SCAN predicts that ScTaAl2Si2 [C2] has a theoretical energy gap of 0.00 eV. DFT-r2SCAN predicts that ordered Ga0.8Al0.2P [I-4, #82] has a hole effective mass (harmonic mean over directions) of 0.250 m_e. DFT-PBEsol predicts that Sn2Si4C3Ge3 [Cm] has a N(E) within ~0.4 eV of EF of 0.156 states/eV per atom. DFT-HSE06 predicts that 4H-germanium(10-10) surface [P6_3/mmc, #194] (slab thickness 3.5 Å, H-passivated) has an ionization potential of 5.23 eV. HSEsol predicts that InSe (indium monoselenide) [Pnnm, #58] has a theoretical direct gap Eg,dir of 1.848 eV. Experimentally, InSe (layered) has a smallest direct gap of 1.42 eV (optical). DFT-PBEsol gives marcasite-type ruthenium diarsenide(100) surface (thickness t = 8.1 Å) a surface energy of 2.29 J m⁻². SevenNet-l3i5 (machine-learned potential) gives Mg4PbCaS6O24 [P-3, #147] a polycrystalline transverse sound velocity of 3.152 km s⁻¹ and a Debye temperature (elastic) of 437.2 K. PET-MAD-S 1.6 (machine-learned potential) predicts that CuLiClBr(11-20) surface [P3m1, #156] (thickness t = 5.8 Å) has a surface energy of 0.11 J m⁻². DFT (LDA) gives a neutral S vacancy (site 7 of 7) in W3MoS7Se [P3m1] (48-atom cell, from the pure elements) (remark: doubtful: it includes the strain energy of another functional's geometry) a defect formation enthalpy ΔHf of 3.87 eV. DFT-PBEsol predicts that alpha-LiAlO2 [R-3m] has a mean atomic volume of 8.0 Å^3/atom. As measured, LiAlO2 (P41212) has a volume of 10.43 Å³/atom (345 K, diffraction). DFT (LDA) predicts that a nanosheet of 2H-tungsten disulfide (2-layer-thick film) has a theoretical direct gap Eg,dir of 1.945 eV. Experiment gives bulk WS2 (P63/mmc) a smallest direct gap of 1.98 eV (300 K, A exciton transition energy, exciton binding not added). PBE+D3(BJ) predicts that a nanosheet of Sb4AsTe4Br (remark: doubtful) has an electron affinity (EA) of 4.51 eV. DFT-PBE predicts that zinc-blende GaAs [F-43m] (remark: doubtful) has a mean atomic volume of 23.7 Å^3/atom. Experiment gives GaAs (F-43m) a volume of 22.59 Å³/atom (diffraction). DFT-r2SCAN predicts that the (100) facet of rammelsbergite (nickel diarsenide) [Pnnm, #58] (thickness t = 11.7 Å) has a vacuum work function of 4.85 eV. HSE06@PBE predicts that InGaAlP3 [Imm2] has a theoretical direct gap Eg,dir of 2.277 eV. DFT-PBE predicts that the (100) surface of TaWMo [I4mm] (6.4 Å film) has a N(E) within ~0.2 eV of EF of 0.794 states/eV per atom.